DFT results

Within r2SCAN, Ti₂Cu (#139) is found to have a unit cell dimension a of 2.926 angstrom, a lattice parameter c of 10.69 angstrom, a crystallographic density D_x of 5.782 g/cm³, a mean NN distance of 2.693 angstrom and a separation of the closest pair of atoms of 2.693 angstrom. As measured, it has a = 2.943, c = 10.784 Å.